DFT (r2SCAN) run on O3-type sodium chromium disulfide finished: mean atomic volume = 17.9 Å^3/atom [experimental value: volume = 17.67 Å³/atom (4 K, diffraction)]